First-principles data

With GGA-PBEsol, we obtain for BaGaSnSb3 (P21/m) an atomic volume of 32 Å³/atom.
With GGA-PBEsol, we obtain for hexagonal KNa2 (P63/mmc, hexagonal) an atomic volume of 47 Å³/atom. In experiments on it, the volume is 49.76 Å³/atom (diffraction).